| compound | symmetry | system | functional | remark | result | expt. |
|---|---|---|---|---|---|---|
| cubic Ca3GeSe4 | Pm-3m | - | PET-MAD-S 1.6 (machine-learned potential) | - | lowest Γ-point phonon frequency excluding acoustic modes (imaginary reported as negative) -134.1 cm^-1 | - |
| hexagonal PtAu | P-6m2 | - | r2SCAN | - | volume per atom 16.4 Å^3/atom | - |
| monoclinic ZrSnAs2I2 | P2/m | (100) in-plane biaxial strain of +1% | PBE+D3(BJ) | - | a-axis length 6.514 Å; b-axis length 3.939 Å; cell parameter along the c axis 6.963 Å; mass per unit volume 5.704 g/cm^3; mean nearest-neighbour distance 2.765 Å; shortest bond length from Zr to its first coordination sphere 2.725 Å | - |
| zincblende cadmium(II) sulfide | F-43m | +1.5% strain along the [111] axis, no transverse cell relaxation | revPBE+D3 | without LO-TO splitting | maximum zone-center phonon frequency (no LO-TO splitting) 242 cm^-1 | CdS (F-43m): highest zone-centre phonon = 246 cm⁻¹ (film, 4.1 nm, 100 K, in situ resonant Raman) |
| MoSi2C3 | P3m1 | - | PBEsol | - | volume per atom 11.1 Å^3/atom | - |
| rhombohedral IGZO | R3m | - | PBE | - | volume per atom 12.3 Å^3/atom | - |
| MnPtO3 | R3c | - | PET-OMat-S (machine-learned potential) | without LO-TO splitting | maximum zone-center phonon frequency (no LO-TO splitting) 552 cm^-1 | - |
| tetragonal YTaCu2Si4 | P4mm | - | rSCAN | - | near-Fermi-level density of states (DOS, window half-width ≈ 0.2 eV) 0.271 states/eV per atom | - |
| LiAlSn2O6 | R3 | +1.2% biaxial strain in the (0001) plane | HSE06@PBE | - | theoretical lowest direct band-gap energy E_dir 4.172 eV | - |
| monoclinic CdCu3O4 | Pm | (001) in-plane biaxial strain of +2.4% | PBEsol | - | total density of states (TDOS) at E_F 0.656 states/eV per atom; strain energy E_s 5.269 meV/atom; ⟨σ_∥⟩ (tension positive) 2.908 GPa | - |
| trigonal ordered Mg0.125Zn0.875O | P3m1 | - | PBE+D3(BJ) | - | theoretical electronic band gap 1.18 eV | - |
| rhombohedral SrAg4AsBi | R3m | - | SevenNet-0 (machine-learned potential) | - | ΔH_f -0.28 eV atom⁻¹ | - |